Relaxed structures from a DFT study of Nb on Y's site in YOF (R-3m)

They can include metastable forms and reference structures, such as a clean host or a free molecule. Learned potentials proposed many of the starting structures, and made any amorphous part.

A periodic cell (F22NbO22Y21, charge -1, net moment 1 μB), relaxed in HSE06 with forces of up to 0.11 eV/Å left:
66
Lattice="7.5924 -6.5752 0 -7.5924 -2.1917 6.2998 -1.8981 -7.6711 -6.2998" pbc="T T T"
F 0.018 -8.799 -5.631
Y -1.906 -9.869 -4.557
Y 1.885 -9.851 -4.556
Y 3.843 -13.141 -4.499
O -1.905 -7.732 -4.111
O -0.02 -10.959 -3.987
O 3.758 -10.955 -4.01
O 1.896 -7.659 -4.015
O -0.018 -13.144 -2.285
O -5.728 -9.872 -2.313
O 1.909 -9.874 -2.316
O 5.686 -9.807 -2.289
O -1.904 -9.73 -2.294
O -3.85 -6.65 -2.232
O 0.042 -6.652 -2.245
Nb -1.905 -7.507 -1.902
Y 3.84 -11.006 -1.77
Y -0.056 -4.431 -1.764
Y -3.786 -10.906 -1.741
Y -0.014 -10.905 -1.737
Y -5.723 -7.691 -1.723
Y 1.917 -7.701 -1.742
Y 5.69 -7.65 -1.743
F -5.676 -12.04 -0.704
F -1.915 -11.999 -0.741
F 1.888 -12.02 -0.687
F -7.617 -8.782 -0.667
F -3.89 -8.814 -0.653
F 0.082 -8.806 -0.65
F 3.779 -8.79 -0.69
F -1.903 -5.467 -0.655
F 1.889 -5.472 -0.693
F -0.012 -2.19 -0.69
F -1.908 -7.66 0.609
F -1.892 -14.188 0.658
F -3.785 -10.99 0.707
F -0.035 -10.996 0.699
F 5.655 -7.691 0.675
F -5.731 -7.643 0.695
F 1.925 -7.644 0.702
F -3.789 -4.382 0.701
F -0.004 -4.391 0.686
F 3.774 -4.372 0.687
Y -3.801 -8.764 1.714
Y -0.024 -8.763 1.708
Y 3.788 -8.756 1.742
Y -5.698 -5.475 1.743
Y -1.904 -5.485 1.742
Y -1.907 -12.08 1.774
Y -7.65 -8.751 1.797
Y 1.902 -5.475 1.751
O 1.875 -9.858 2.275
O -1.907 -9.843 2.283
O -7.566 -6.56 2.307
O -3.796 -6.579 2.292
O -0.01 -6.579 2.285
O 3.795 -6.564 2.306
O -1.896 -3.286 2.312
O -3.79 -8.756 4.009
O -0.011 -8.755 3.998
O -5.7 -5.478 4.009
O -1.903 -5.479 4.004
Y -0.01 -6.563 4.55
Y -5.718 -3.296 4.55
Y -3.807 -6.568 4.561
F -1.894 -7.657 5.643

A periodic cell (F22NbO22Y21, charge -2, net moment 2 μB), relaxed in HSE06 with forces of up to 0.14 eV/Å left:
66
Lattice="7.5924 -6.5752 0 -7.5924 -2.1917 6.2998 -1.8981 -7.6711 -6.2998" pbc="T T T"
F 0.03 -8.8 -5.683
Y -1.813 -9.865 -4.553
Y 3.733 -13.111 -4.54
Y 1.861 -9.826 -4.504
O -2.001 -7.605 -4.145
O 0.051 -11.057 -4.027
O 3.809 -10.927 -4.022
O -3.957 -6.498 -2.353
O 0.022 -13.171 -2.285
O -1.94 -9.961 -2.263
O 1.992 -9.907 -2.262
O 5.707 -9.836 -2.314
Nb -1.312 -8.009 -2.245
O 0.067 -6.491 -2.244
Y 0.052 -10.933 -1.782
Y 1.897 -7.721 -1.795
Y -3.819 -10.958 -1.729
Y 3.844 -11.017 -1.738
Y -5.651 -7.675 -1.74
Y 5.679 -7.667 -1.734
Y -0.022 -4.366 -1.718
F -5.685 -12.055 -0.697
F -1.874 -12.07 -0.708
F -7.582 -8.794 -0.677
F 3.804 -8.756 -0.693
F 1.938 -5.479 -0.678
F 0 -2.187 -0.682
F 1.864 -12.037 -0.635
F -3.954 -8.853 -0.627
F -0.015 -8.789 -0.573
F -1.888 -5.296 -0.599
F -1.883 -14.215 0.659
F -3.755 -11.006 0.677
F -0.021 -10.973 0.707
F 1.887 -7.693 0.664
F 5.675 -7.698 0.662
F -5.724 -7.634 0.707
F -3.842 -4.371 0.716
F 0.061 -4.375 0.711
F 3.811 -4.374 0.672
F -1.896 -7.638 0.851
Y -1.898 -12.065 1.733
Y -7.551 -8.833 1.743
Y 3.808 -8.786 1.722
Y -3.749 -8.736 1.693
Y -5.729 -5.486 1.746
Y -1.895 -5.482 1.723
Y 1.91 -5.517 1.741
Y -0.029 -8.75 1.751
O -5.586 -9.836 2.242
O -1.892 -9.87 2.304
O 1.869 -9.861 2.292
O -7.601 -6.588 2.314
O 0.019 -6.563 2.319
O 3.772 -6.622 2.263
O -3.823 -6.543 2.309
O -1.888 -3.29 2.286
O -3.779 -8.757 3.995
O -0.008 -8.757 4.019
O -5.702 -5.467 4.018
O -1.899 -5.493 4.006
O -3.818 -2.219 3.967
Y -5.698 -3.28 4.537
Y -3.802 -6.582 4.555
Y 0.016 -6.553 4.577
F -1.9 -7.667 5.606

A periodic cell (F22NbO22Y21, charge -3, net moment 1 μB), relaxed in HSE06:
66
Lattice="7.5924 -6.5752 0 -7.5924 -2.1917 6.2998 -1.8981 -7.6711 -6.2998" pbc="T T T"
F 0.122 -8.863 -5.72
Y 1.893 -9.858 -4.593
Y -1.937 -9.865 -4.549
Y 3.874 -13.199 -4.446
O -1.753 -7.748 -4.396
O -0.004 -10.962 -4.009
O 3.737 -10.919 -4.036
O 1.922 -7.659 -4.03
O 1.901 -9.852 -2.357
O -0.019 -13.135 -2.272
O -5.761 -9.895 -2.284
O -1.771 -9.751 -2.315
O 5.688 -9.815 -2.254
Nb -2.22 -7.47 -2.291
O 0 -6.738 -2.309
O -3.977 -6.473 -2.05
Y 3.804 -10.937 -1.763
Y -3.735 -10.786 -1.787
Y -5.702 -7.71 -1.754
Y -0.115 -4.534 -1.766
Y 0.005 -10.9 -1.743
Y 1.863 -7.704 -1.745
Y 5.686 -7.648 -1.721
F -1.926 -11.958 -0.769
F -5.594 -12.052 -0.748
F -7.608 -8.78 -0.679
F 3.747 -8.781 -0.689
F 1.822 -5.511 -0.728
F -0.027 -2.188 -0.681
F 1.806 -11.922 -0.598
F -3.852 -8.783 -0.593
F -1.916 -5.521 -0.637
F 0.242 -8.913 -0.535
F -1.863 -14.12 0.608
F 5.61 -7.71 0.632
F 3.708 -4.363 0.631
F -3.764 -10.956 0.702
F -5.72 -7.62 0.681
F 1.943 -7.621 0.73
F -3.784 -4.37 0.712
F -0.022 -4.4 0.675
F -0.1 -11.014 0.785
F -1.897 -7.696 0.846
Y -3.781 -8.766 1.749
Y -0.028 -8.771 1.731
Y -1.908 -5.515 1.744
Y -1.922 -12.118 1.802
Y -7.602 -8.726 1.758
Y 3.832 -8.711 1.785
Y -5.706 -5.456 1.757
Y 1.894 -5.46 1.757
O -1.919 -9.877 2.341
O 1.881 -9.857 2.291
O -7.55 -6.559 2.331
O -3.828 -6.564 2.312
O 0.016 -6.574 2.302
O 3.722 -6.537 2.296
O -1.901 -3.339 2.296
O -0.013 -8.756 4.015
O -3.798 -8.746 4.032
O -5.71 -5.486 4.037
O -1.889 -5.496 3.987
Y -3.798 -6.548 4.571
Y -0.009 -6.544 4.558
Y -5.724 -3.317 4.566
F -1.887 -7.653 5.638

A periodic cell (F22NbO22Y21, charge -4, net moment 2 μB), relaxed in HSE06:
66
Lattice="7.5924 -6.5752 0 -7.5924 -2.1917 6.2998 -1.8981 -7.6711 -6.2998" pbc="T T T"
F 0.149 -8.886 -5.702
Y 1.906 -9.856 -4.565
Y 3.86 -13.203 -4.486
Y -1.938 -9.863 -4.523
O -1.785 -7.732 -4.547
O 0.03 -10.967 -3.981
O 3.725 -10.953 -4.032
O 1.932 -7.659 -4.004
Nb -2.155 -7.53 -2.403
O 0.001 -13.154 -2.263
O 1.929 -9.863 -2.336
O -1.745 -9.814 -2.277
O 5.696 -9.765 -2.269
O 0.046 -6.724 -2.259
O -3.924 -6.517 -2.048
Y 3.872 -10.99 -1.769
Y -3.72 -10.768 -1.785
Y -5.634 -7.755 -1.76
Y -0.145 -4.55 -1.756
Y 0.042 -10.93 -1.725
Y 1.89 -7.723 -1.721
Y 5.698 -7.644 -1.714
F -1.911 -11.976 -0.767
F -5.574 -12.065 -0.719
F -7.588 -8.794 -0.664
F 3.75 -8.814 -0.677
F 1.858 -5.505 -0.704
F -0.024 -2.189 -0.667
F 1.849 -11.947 -0.602
F -4.024 -8.908 -0.472
F 0.245 -8.918 -0.527
F -1.911 -5.253 -0.474
F -1.836 -14.091 0.588
F 5.579 -7.733 0.607
F 3.731 -4.377 0.648
F -5.743 -7.589 0.725
F 1.947 -7.627 0.736
F 0.063 -4.381 0.727
F -3.729 -11.013 0.762
F -0.088 -11.029 0.776
F -1.913 -7.677 0.77
F -3.846 -4.358 0.799
Y -0.028 -8.768 1.735
Y -1.918 -12.145 1.82
Y -3.782 -8.77 1.775
Y -7.62 -8.707 1.789
Y 3.851 -8.722 1.803
Y -5.7 -5.451 1.776
Y -1.905 -5.52 1.776
Y 1.901 -5.455 1.77
O -1.905 -9.845 2.334
O 1.842 -9.849 2.31
O -3.815 -6.582 2.336
O 0.014 -6.583 2.305
O -7.53 -6.539 2.347
O 3.723 -6.532 2.291
O -1.886 -3.371 2.295
O -0.014 -8.745 4.033
O -1.879 -5.512 4.014
O -3.886 -2.27 4.009
O -3.786 -8.753 4.063
O -5.688 -5.48 4.05
Y -3.797 -6.544 4.591
Y 0.012 -6.541 4.571
Y -5.732 -3.318 4.586
F -1.875 -7.651 5.665

A periodic cell (F22NbO22Y21, charge -2), relaxed in HSE06 with forces of up to 0.11 eV/Å left:
66
Lattice="7.5924 -6.5752 0 -7.5924 -2.1917 6.2998 -1.8981 -7.6711 -6.2998" pbc="T T T"
F 0.148 -8.891 -5.735
Y -1.921 -9.874 -4.573
Y 1.898 -9.876 -4.575
Y 3.935 -13.223 -4.365
O -1.718 -7.771 -4.405
O -0.024 -10.958 -3.977
O 3.768 -10.948 -3.998
O 1.902 -7.655 -4.016
O -0.023 -13.133 -2.266
O -5.737 -9.881 -2.297
O 1.886 -9.852 -2.345
O 5.686 -9.824 -2.265
O -1.869 -9.692 -2.322
O -0.08 -6.686 -2.314
Nb -2.087 -7.529 -2.179
O -3.946 -6.5 -2.027
Y -3.781 -10.882 -1.773
Y 1.852 -7.688 -1.754
Y -0.066 -4.45 -1.752
Y -0.021 -10.89 -1.734
Y 3.788 -10.946 -1.74
Y -5.717 -7.683 -1.724
Y 5.676 -7.643 -1.718
F -5.583 -12.065 -0.76
F -1.934 -11.947 -0.772
F -7.606 -8.781 -0.678
F -3.836 -8.804 -0.677
F 3.735 -8.771 -0.695
F -1.89 -5.506 -0.71
F 1.817 -5.514 -0.747
F -0.023 -2.198 -0.692
F 1.786 -11.93 -0.617
F 0.206 -8.878 -0.566
F -1.865 -14.118 0.633
F 3.683 -4.355 0.647
F -3.785 -10.962 0.716
F 5.618 -7.72 0.665
F -5.706 -7.629 0.681
F 1.944 -7.611 0.732
F -3.781 -4.381 0.698
F -0.012 -4.399 0.681
F -0.098 -10.996 0.768
F -1.909 -7.681 0.785
Y -3.788 -8.758 1.735
Y -0.033 -8.761 1.727
Y -7.598 -8.733 1.74
Y -1.904 -5.512 1.729
Y -1.923 -12.08 1.794
Y 3.801 -8.729 1.765
Y -5.709 -5.46 1.755
Y 1.912 -5.469 1.774
O -1.923 -9.858 2.332
O 1.88 -9.858 2.281
O -7.571 -6.553 2.334
O -3.822 -6.563 2.306
O 0.012 -6.575 2.3
O 3.774 -6.556 2.334
O -1.912 -3.317 2.304
O -3.808 -8.752 4.018
O -0.012 -8.76 4.012
O -5.705 -5.476 4.029
O -1.887 -5.499 3.979
Y -3.795 -6.564 4.572
Y -0.016 -6.561 4.563
Y -5.714 -3.302 4.56
F -1.894 -7.659 5.635

A periodic cell (F22NbO22Y21, charge -4), relaxed in HSE06 with forces of up to 0.17 eV/Å left:
66
Lattice="7.5924 -6.5752 0 -7.5924 -2.1917 6.2998 -1.8981 -7.6711 -6.2998" pbc="T T T"
F 0.138 -8.876 -5.715
Y 1.902 -9.858 -4.59
Y -1.935 -9.882 -4.533
Y 3.884 -13.211 -4.407
O -1.732 -7.76 -4.405
O 0.013 -10.969 -3.996
O 3.731 -10.907 -4.028
O 1.942 -7.664 -4.025
O 1.91 -9.855 -2.353
Nb -2.257 -7.448 -2.357
O -0.008 -13.141 -2.259
O -5.77 -9.92 -2.271
O -1.738 -9.782 -2.302
O 0.045 -6.752 -2.295
O 5.698 -9.798 -2.226
O -3.989 -6.469 -2.014
Y 3.824 -10.937 -1.753
Y -3.708 -10.748 -1.788
Y -5.689 -7.74 -1.751
Y -0.139 -4.579 -1.763
Y 0.02 -10.914 -1.73
Y 1.882 -7.716 -1.727
Y 5.703 -7.639 -1.702
F -1.92 -11.971 -0.776
F -5.571 -12.053 -0.733
F -7.6 -8.797 -0.67
F 3.755 -8.792 -0.668
F 1.829 -5.519 -0.712
F -0.018 -2.178 -0.664
F 1.815 -11.893 -0.569
F -1.913 -5.502 -0.583
F 0.274 -8.938 -0.513
F -3.882 -8.803 -0.542
F -1.825 -14.109 0.606
F 5.613 -7.727 0.634
F 3.689 -4.353 0.628
F -3.733 -10.963 0.719
F -5.725 -7.604 0.691
F 1.946 -7.628 0.735
F -3.779 -4.372 0.743
F -0.008 -4.403 0.686
F -0.109 -11.023 0.8
F -1.889 -7.708 0.886
Y -0.021 -8.778 1.744
Y -1.913 -12.141 1.832
Y -3.765 -8.776 1.77
Y -7.59 -8.712 1.776
Y 3.855 -8.712 1.806
Y -5.69 -5.453 1.773
Y -1.905 -5.533 1.762
Y 1.897 -5.46 1.759
O 1.879 -9.858 2.301
O -3.828 -6.577 2.327
O 0.03 -6.576 2.312
O -7.522 -6.545 2.344
O 3.7 -6.544 2.301
O -1.891 -3.369 2.299
O -1.909 -9.883 2.366
O 0 -8.756 4.023
O -1.882 -5.517 3.993
O -3.788 -8.753 4.053
O -5.689 -5.487 4.053
Y -3.788 -6.548 4.59
Y -0.003 -6.544 4.571
Y -5.724 -3.332 4.579
F -1.865 -7.658 5.642

A periodic cell (F22NbO22Y21, charge -3, net moment 3 μB), relaxed in HSE06 with forces of up to 0.11 eV/Å left:
66
Lattice="7.5924 -6.5752 0 -7.5924 -2.1917 6.2998 -1.8981 -7.6711 -6.2998" pbc="T T T"
F 0.079 -8.836 -5.693
Y 1.879 -9.837 -4.582
Y 3.859 -13.112 -4.498
Y -1.906 -9.928 -4.532
O -1.856 -7.779 -4.288
O 3.716 -10.9 -4.061
O 0.026 -10.983 -4.021
O 1.923 -7.672 -4.033
O -1.902 -10.029 -2.352
O -0.01 -13.152 -2.282
O 1.894 -9.865 -2.342
Nb -1.933 -6.97 -2.261
O 0.196 -6.564 -2.281
O 5.681 -9.762 -2.24
O -4.061 -6.514 -2.236
Y 3.833 -10.98 -1.795
Y -0.084 -4.426 -1.783
Y -3.766 -10.926 -1.733
Y -0.019 -10.917 -1.732
Y -5.735 -7.721 -1.717
Y 1.914 -7.716 -1.745
Y 5.687 -7.633 -1.721
F -5.649 -12.084 -0.718
F -1.914 -12.076 -0.684
F -7.62 -8.791 -0.682
F 3.755 -8.783 -0.683
F 1.914 -5.445 -0.655
F -0.012 -2.171 -0.683
F 1.812 -11.964 -0.611
F -3.973 -8.866 -0.61
F 0.159 -8.857 -0.602
F -1.908 -5.484 -0.546
F -1.883 -14.194 0.612
F -3.765 -10.984 0.698
F -0.092 -10.963 0.738
F 5.614 -7.717 0.671
F -5.737 -7.617 0.694
F 1.921 -7.632 0.711
F -3.805 -4.383 0.699
F -0.008 -4.39 0.701
F 3.795 -4.401 0.678
F -1.913 -7.688 0.862
Y -3.787 -8.777 1.718
Y -0.057 -8.773 1.707
Y 3.779 -8.767 1.738
Y -5.694 -5.451 1.732
Y -1.909 -12.145 1.814
Y -7.641 -8.706 1.779
Y -1.912 -5.513 1.764
Y 1.927 -5.486 1.751
O -1.924 -9.879 2.331
O 1.86 -9.851 2.278
O -3.828 -6.567 2.317
O 0.019 -6.564 2.302
O 3.78 -6.607 2.308
O -7.524 -6.497 2.283
O -1.947 -3.314 2.293
O -3.796 -8.751 4.02
O -0.01 -8.755 3.997
O -5.695 -5.459 4.018
O -1.898 -5.504 4.006
O -3.839 -2.229 3.984
Y -3.826 -6.571 4.57
Y -0.003 -6.561 4.552
Y -5.723 -3.303 4.558
F -1.885 -7.663 5.629

A periodic cell (F22NbO22Y21, charge +2), relaxed in DD-RSH-CAM with forces of up to 0.17 eV/Å left:
66
Lattice="7.5924 -6.5752 0 -7.5924 -2.1917 6.2998 -1.8981 -7.6711 -6.2998" pbc="T T T"
F -0.039 -8.78 -5.58
Y 3.766 -13.14 -4.645
Y -1.89 -9.875 -4.615
Y 1.882 -9.876 -4.522
O -1.914 -7.644 -3.965
O 1.974 -14.186 -3.92
O 3.792 -11.065 -3.944
O -0.051 -10.927 -3.894
O 1.823 -7.635 -3.948
O 5.695 -9.783 -2.358
O -0.013 -13.185 -2.276
O 1.96 -9.87 -2.309
O -1.887 -9.517 -2.191
O -0.283 -6.765 -2.178
O -3.51 -6.744 -2.16
Nb -1.899 -7.669 -1.955
Y 5.697 -7.626 -1.792
Y -3.885 -10.98 -1.688
Y 0.094 -10.982 -1.678
Y 3.858 -10.903 -1.708
Y -5.725 -7.737 -1.695
Y 1.941 -7.722 -1.691
Y -0.024 -4.323 -1.706
F 2.005 -12.095 -0.808
F -1.922 -11.908 -0.803
F 1.782 -5.535 -0.822
F -5.707 -12.029 -0.679
F -7.573 -8.793 -0.662
F 3.805 -8.779 -0.688
F -0.009 -2.205 -0.691
F -3.996 -8.913 -0.617
F 0.231 -8.916 -0.595
F -1.874 -5.224 -0.643
F -1.887 -7.655 0.136
F -1.891 -14.203 0.639
F 0.03 -11.14 0.706
F 5.717 -7.66 0.689
F -5.754 -7.63 0.707
F 1.999 -7.589 0.749
F 3.703 -4.388 0.685
F 0.076 -4.333 0.733
F -3.827 -11.055 0.796
F -3.81 -4.349 0.756
Y -1.896 -12.058 1.739
Y -7.585 -8.756 1.668
Y -3.838 -8.795 1.727
Y 0.033 -8.765 1.712
Y -1.903 -5.428 1.733
Y 3.801 -8.752 1.757
Y -5.684 -5.496 1.764
Y 1.889 -5.472 1.79
O -1.884 -9.793 2.21
O -3.75 -6.62 2.249
O -0.054 -6.582 2.25
O 1.876 -9.861 2.278
O -7.602 -6.673 2.39
O -1.828 -3.245 2.367
O -3.799 -8.788 3.999
O -0.005 -8.743 4.004
O -5.688 -5.474 3.985
O -1.938 -5.476 4.004
O -3.843 -2.21 3.97
Y -3.814 -6.59 4.528
Y -0.036 -6.561 4.526
Y -5.717 -3.29 4.532
F -1.929 -7.651 5.636

A periodic cell (F22NbO22Y21, charge +1, net moment 1 μB), relaxed in DD-RSH-CAM with forces of up to 0.10 eV/Å left:
66
Lattice="7.5924 -6.5752 0 -7.5924 -2.1917 6.2998 -1.8981 -7.6711 -6.2998" pbc="T T T"
F -0.024 -8.786 -5.591
Y 3.787 -13.159 -4.607
Y -1.897 -9.859 -4.571
Y 1.889 -9.875 -4.54
O -1.909 -7.64 -3.991
O 1.856 -7.642 -3.977
O 1.95 -14.202 -3.948
O 3.787 -11.054 -3.95
O -0.033 -10.947 -3.942
O -0.011 -13.171 -2.285
O -5.728 -9.875 -2.328
O 1.933 -9.866 -2.314
O 5.688 -9.809 -2.34
O -1.89 -9.611 -2.275
O -0.187 -6.761 -2.207
O -3.602 -6.746 -2.176
Nb -1.904 -7.62 -1.91
Y 5.696 -7.643 -1.774
Y -3.829 -10.948 -1.728
Y 0.028 -10.944 -1.715
Y 3.832 -10.934 -1.717
Y -5.711 -7.718 -1.706
Y 1.915 -7.708 -1.713
Y -0.023 -4.355 -1.713
F 1.964 -12.07 -0.779
F -1.92 -11.953 -0.777
F 1.819 -5.511 -0.782
F -5.69 -12.032 -0.693
F -7.579 -8.791 -0.667
F 3.795 -8.793 -0.692
F -1.885 -5.323 -0.71
F -0.009 -2.211 -0.701
F -3.95 -8.896 -0.621
F 0.154 -8.883 -0.61
F -1.906 -7.626 0.374
F -1.888 -14.199 0.651
F 0.01 -11.101 0.709
F 5.701 -7.67 0.686
F -5.741 -7.632 0.699
F 1.972 -7.614 0.724
F -3.803 -4.377 0.727
F 0.037 -4.364 0.715
F 3.732 -4.383 0.68
F -3.808 -11.049 0.78
Y -1.898 -12.067 1.745
Y -7.595 -8.771 1.705
Y -3.807 -8.777 1.717
Y 0.008 -8.762 1.708
Y 3.797 -8.761 1.749
Y -1.901 -5.473 1.718
Y -5.693 -5.495 1.755
Y 1.893 -5.475 1.772
O -1.887 -9.821 2.242
O 1.878 -9.863 2.276
O -3.774 -6.605 2.272
O -0.028 -6.585 2.268
O -1.861 -3.271 2.33
O -7.597 -6.657 2.374
O -3.797 -8.783 4.003
O -0.005 -8.754 4.003
O -5.693 -5.477 3.99
O -1.916 -5.479 3.991
Y -3.801 -6.582 4.536
Y -0.022 -6.566 4.535
Y -5.71 -3.291 4.537
F -1.914 -7.656 5.639

A periodic cell (F22NbO22Y21, net moment 2 μB), relaxed in DD-RSH-CAM with forces of up to 0.21 eV/Å left:
66
Lattice="7.5924 -6.5752 0 -7.5924 -2.1917 6.2998 -1.8981 -7.6711 -6.2998" pbc="T T T"
F -0.008 -8.769 -5.603
Y 1.895 -9.863 -4.551
Y 3.808 -13.16 -4.549
Y -1.9 -9.845 -4.55
O 3.793 -10.977 -3.991
O -0.013 -10.949 -3.984
O -1.901 -7.668 -3.977
O 1.884 -7.665 -3.992
O 0 -13.146 -2.295
O -5.701 -9.864 -2.302
O 1.906 -9.867 -2.298
O 5.692 -9.857 -2.306
O -1.897 -9.774 -2.286
O -3.721 -6.62 -2.283
O -0.077 -6.622 -2.286
Nb -1.899 -7.671 -1.768
Y 3.815 -10.975 -1.735
Y -3.795 -10.939 -1.74
Y -0.002 -10.936 -1.734
Y -5.677 -7.676 -1.732
Y 1.88 -7.678 -1.739
Y 5.689 -7.664 -1.75
Y -0.018 -4.401 -1.734
F 1.921 -12.062 -0.709
F -5.695 -12.049 -0.691
F -1.905 -12.026 -0.709
F -7.593 -8.77 -0.689
F -3.805 -8.775 -0.703
F 0.012 -8.774 -0.696
F 3.796 -8.769 -0.691
F -1.897 -5.465 -0.703
F 1.874 -5.493 -0.715
F -0.006 -2.191 -0.694
F -1.9 -7.669 0.63
F -1.899 -14.238 0.686
F -3.806 -10.967 0.706
F 0.006 -10.981 0.69
F -5.699 -7.671 0.693
F 1.911 -7.662 0.7
F 5.695 -7.667 0.695
F -3.791 -4.377 0.7
F 0.005 -4.378 0.695
F 3.774 -4.384 0.691
Y -1.9 -12.057 1.744
Y -7.608 -8.777 1.75
Y -3.794 -8.762 1.727
Y -0.008 -8.76 1.722
Y 3.795 -8.765 1.745
Y -5.696 -5.484 1.749
Y -1.896 -5.482 1.729
Y 1.898 -5.474 1.754
O -1.898 -9.858 2.287
O 1.892 -9.863 2.292
O -7.596 -6.593 2.313
O -3.792 -6.577 2.293
O -0.003 -6.575 2.293
O 3.809 -6.564 2.315
O -1.886 -3.278 2.309
O -3.8 -8.768 3.996
O -0.006 -8.762 3.995
O -5.699 -5.483 4
O -1.899 -5.475 3.998
Y -3.795 -6.574 4.553
Y -0.001 -6.571 4.552
Y -5.704 -3.289 4.551
F -1.903 -7.668 5.614

A periodic cell (F22NbO22Y21, charge -1, net moment 1 μB), relaxed in DD-RSH-CAM with forces of up to 0.17 eV/Å left:
66
Lattice="7.5924 -6.5752 0 -7.5924 -2.1917 6.2998 -1.8981 -7.6711 -6.2998" pbc="T T T"
F 0.018 -8.798 -5.631
Y -1.906 -9.863 -4.558
Y 1.883 -9.85 -4.556
Y 3.845 -13.135 -4.504
O -1.905 -7.729 -4.1
O -0.023 -10.958 -3.985
O 3.751 -10.953 -4.011
O 1.894 -7.659 -4.013
O -0.015 -13.146 -2.288
O -5.728 -9.871 -2.315
O 1.908 -9.873 -2.318
O 5.686 -9.8 -2.289
O -1.903 -9.738 -2.298
O 0.037 -6.657 -2.253
O -3.845 -6.655 -2.241
Nb -1.905 -7.518 -1.89
Y 3.846 -11.008 -1.774
Y -0.062 -4.433 -1.768
Y -3.788 -10.908 -1.739
Y -0.011 -10.907 -1.735
Y -5.717 -7.689 -1.724
Y 1.912 -7.702 -1.742
Y 5.689 -7.65 -1.743
F -5.678 -12.04 -0.706
F -1.914 -11.999 -0.744
F 1.891 -12.021 -0.689
F -7.614 -8.78 -0.672
F 3.776 -8.788 -0.691
F 1.886 -5.471 -0.695
F -0.012 -2.188 -0.69
F -3.897 -8.821 -0.649
F 0.089 -8.813 -0.645
F -1.903 -5.466 -0.649
F -1.907 -7.66 0.621
F -1.891 -14.187 0.651
F -3.785 -10.992 0.71
F -0.034 -10.998 0.701
F 5.654 -7.69 0.675
F -5.729 -7.642 0.695
F 1.926 -7.643 0.705
F -3.788 -4.38 0.704
F -0.004 -4.388 0.689
F 3.77 -4.371 0.685
Y -3.803 -8.766 1.716
Y -0.023 -8.765 1.71
Y 3.79 -8.755 1.741
Y -5.697 -5.475 1.742
Y -1.905 -5.483 1.742
Y 1.902 -5.475 1.749
Y -1.906 -12.086 1.778
Y -7.653 -8.745 1.793
O 1.877 -9.858 2.277
O -1.907 -9.843 2.284
O -7.559 -6.558 2.306
O -3.796 -6.579 2.294
O -0.01 -6.578 2.286
O 3.796 -6.562 2.306
O -1.894 -3.284 2.314
O -3.793 -8.757 4.01
O -0.011 -8.755 3.998
O -5.7 -5.477 4.006
O -1.903 -5.48 4.002
Y -0.01 -6.562 4.548
Y -5.718 -3.296 4.549
Y -3.809 -6.568 4.56
F -1.895 -7.656 5.639

A periodic cell (F22NbO22Y21, charge -2, net moment 2 μB), relaxed in DD-RSH-CAM:
66
Lattice="7.5924 -6.5752 0 -7.5924 -2.1917 6.2998 -1.8981 -7.6711 -6.2998" pbc="T T T"
F 0.032 -8.8 -5.683
Y -1.816 -9.861 -4.553
Y 3.737 -13.112 -4.542
Y 1.87 -9.831 -4.509
O -1.998 -7.607 -4.152
O 0.052 -11.055 -4.028
O 3.816 -10.927 -4.023
O -3.988 -6.481 -2.362
O 0.021 -13.171 -2.288
O -1.931 -9.978 -2.281
O 1.992 -9.906 -2.268
O 5.708 -9.838 -2.315
O 0.085 -6.489 -2.262
Nb -1.293 -8.021 -2.238
Y 0.055 -10.94 -1.78
Y 1.904 -7.72 -1.793
Y -3.82 -10.961 -1.731
Y 3.84 -11.012 -1.739
Y -5.66 -7.673 -1.741
Y 5.681 -7.667 -1.738
Y -0.02 -4.363 -1.72
F -5.686 -12.056 -0.702
F -1.875 -12.074 -0.71
F -7.586 -8.798 -0.676
F 3.805 -8.755 -0.695
F 1.941 -5.473 -0.677
F 0.001 -2.186 -0.681
F 1.861 -12.036 -0.629
F -3.975 -8.863 -0.62
F -0.004 -8.796 -0.564
F -1.887 -5.273 -0.592
F -1.885 -14.209 0.651
F -3.751 -11.006 0.675
F -0.022 -10.974 0.714
F 1.888 -7.69 0.668
F 5.666 -7.7 0.655
F -5.73 -7.634 0.713
F -3.844 -4.368 0.721
F 0.063 -4.37 0.713
F 3.817 -4.379 0.673
F -1.894 -7.639 0.891
Y -1.896 -12.063 1.731
Y -7.558 -8.831 1.744
Y 3.806 -8.787 1.721
Y -3.748 -8.736 1.697
Y -5.73 -5.484 1.748
Y -1.896 -5.483 1.729
Y 1.912 -5.518 1.739
Y -0.028 -8.751 1.755
O -5.589 -9.837 2.243
O -1.893 -9.873 2.306
O 1.868 -9.861 2.295
O -7.603 -6.588 2.315
O 0.024 -6.56 2.318
O 3.773 -6.625 2.262
O -3.828 -6.544 2.31
O -1.889 -3.29 2.286
O -3.78 -8.756 3.995
O -0.006 -8.758 4.02
O -5.705 -5.467 4.017
O -1.898 -5.491 4.006
O -3.817 -2.219 3.965
Y -5.697 -3.282 4.535
Y -3.802 -6.578 4.554
Y 0.014 -6.553 4.573
F -1.901 -7.668 5.599
